Formula & Space group & System & expt. & Method & Result \\
\hline
PdPb2 & I4/mcm & Cu substituting for Pd, 1 in 8 & - & DFT-PBE & unit cell dimension a 7.043 angstrom; c-axis length 5.890 angstrom; average distance from the impurity site to the 10 nearest atoms 2.987 angstrom; volume change per atom -0.028 % \\
wurtzite MgS & P63mc & - & - & DFT (r2SCAN) & unit cell dimension a 4.022 angstrom; c-axis length 6.446 angstrom \\
rutile-type CaBr2 & P42/mnm & - & - & DFT (r2SCAN) & unit cell dimension a 6.814 angstrom; c-axis length 4.368 angstrom \\
MgZnO2 & P3m1 & Ni substituting for Zn, 1 in 9 & - & DFT-PBEsol & unit cell dimension a 3.273 angstrom; c-axis length 5.097 angstrom; average distance from the impurity site to the 4 nearest atoms 1.965 angstrom; volume change per atom -0.272 % \\
SrZn2Sb2 & P-3m1 & Ge_Sb center, 1 in every 12 substituted & - & DFT (r2SCAN) & unit cell dimension a 4.473 angstrom; c-axis length 7.729 angstrom; average distance from the impurity site to the 4 nearest atoms 2.520 angstrom; volume change per atom -1.623 % \\
Sc2ZnGeO6 & R3 & F_O center (4-fold site), doped with 4.17% fluorine & - & DFT-PBE & unit cell dimension a 5.248 angstrom; c-axis length 14.61 angstrom; average distance from the impurity site to the 4 nearest atoms 2.315 angstrom; volume change per atom 0.624 % \\
In7GaN8 & P3m1 & Pb_In center (site 5 of 7), doped with 4.76% lead & - & DFT-PBEsol & unit cell dimension a 3.505 angstrom; c-axis length 22.78 angstrom; average distance from the impurity site to the 4 nearest atoms 2.216 angstrom; volume change per atom 0.878 % \\
ZrTiGe2Si2 & C2 & Al substituting for Si (10-fold site), 8.33% Al & - & DFT-PBEsol & unit cell dimension a 5.024 angstrom; lattice constant b 8.583 angstrom; c-axis length 5.091 angstrom; average distance from the impurity site to the 10 nearest atoms 2.804 angstrom; volume change per atom 0.574 % \\
Ga2AlP2As & P3m1 & - & - & DFT (LDA) & unit cell dimension a 3.874 angstrom; c-axis length 9.496 angstrom \\
AgCuAl & Imm2 & - & - & DFT (r2SCAN) & unit cell dimension a 3.033 angstrom; lattice constant b 3.216 angstrom; c-axis length 8.806 angstrom; mass density 7.669 g/cc; mean nearest-neighbour (NN) spacing 2.595 angstrom; shortest interatomic contact 2.537 angstrom \\
IrPtSi2 & P21/m & - & - & DFT-PBEsol & unit cell dimension a 5.421 angstrom; lattice constant b 3.550 angstrom; c-axis length 6.034 angstrom \\
thallium arsenic selenide (Tl3AsSe3) & R3m & - & a = 9.87, c = 7.094 Å (single crystal, single-crystal X-ray diffraction), density 7.83 g/cm³ & DFT-PBEsol & unit cell dimension a 9.764 angstrom; c-axis length 7.042 angstrom; mass density 7.925 g/cc; mean nearest-neighbour (NN) spacing 2.716 angstrom; mean nearest-neighbour distance of Se 2.416 angstrom \\
NbMoSe4 & P-3m1 & - & - & PBE+D3(BJ) & unit cell dimension a 3.348 angstrom; c-axis length 25.25 angstrom \\
InGaAl2Sb4 & P-4m2 & Ge_Sb center (next to 2 Al and 2 In), doped with 12.5% germanium & - & DFT-PBE & unit cell dimension a 4.401 angstrom; c-axis length 12.71 angstrom; average distance from the impurity site to the 4 nearest atoms 2.598 angstrom; volume change per atom -2.578 % \\
LiAlC2O6 & R-3 & P substituting for O, 1 in 24 & - & DFT (LDA) & unit cell dimension a 4.604 angstrom; c-axis length 15.26 angstrom; average distance from the impurity site to its closest neighbour 1.723 angstrom; volume change per atom 10.09 % \\
LaB5C & P4mm & Si substituting for C, 1 in 4 & - & DFT-PBE & unit cell dimension a 4.198 angstrom; c-axis length 4.108 angstrom; average distance from the impurity site to the 5 nearest atoms 1.934 angstrom; volume change per atom 5.593 % \\